| compound | space group | case | theory | result | experiment |
|---|---|---|---|---|---|
| orthorhombic Cu<sub>2</sub>Y | Imma | - | revPBE | formation energy -0.27 eV/atom | - |
| paramelaconite (Cu<sub>4</sub>O<sub>3</sub>) | - | - | r2SCANh | volume 11.8 Å³/atom | volume = 12.09 Å³/atom (diffraction) |
| rock-salt LaSb | Fm-3m | - | SCAN | volume 35.0 Å³/atom | volume = 34.35 Å³/atom (diffraction) |
| monoclinic Sn<sub>2</sub>P<sub>2</sub>Se<sub>6</sub> (tin selenohypodiphosphate) | P2<sub>1</sub>/c | - | BEEF-vdW | formation energy -0.26 eV/atom | - |
| wolframite-type iron tungstate | - | geometry optimized at the r²SCAN+U level | G₀W₀@r2SCAN+U with spin-orbit coupling | calculated band gap 1.63 eV | - |
| hexagonal IrSi<sub>3</sub> (iridium trisilicide) | P6<sub>3</sub>mc | - | DFT-r2SCAN | volume 15.4 Å³/atom | volume = 13.57 Å³/atom (diffraction) |
| orthorhombic Bi<sub>2</sub>I<sub>4</sub>O<sub>13</sub> | P2<sub>1</sub>2<sub>1</sub>2<sub>1</sub> | - | vdW-DF3-opt2 | calculated band gap 2.79 eV | - |
| zircon-type yttrium orthovanadate | - | structure from r2SCAN relaxation | r2SCAN0 | calculated band gap 5.55 eV | band gap = 3.8 eV |